Computed values

Task: estimate the r2SCAN+rVV10 result for Tl(IO3)(SeO4) (P21).
Answer: calculated E_g 2.77 eV

Q: What does HSE06+D3 give for monoclinic GaTe (C2/m, No. 12)?
A: The calculated E_g is 1.53 eV.
In the lab, GaTe (C2/m) shows a band gap of 1.66 eV (monoclinic layered, photoluminescence).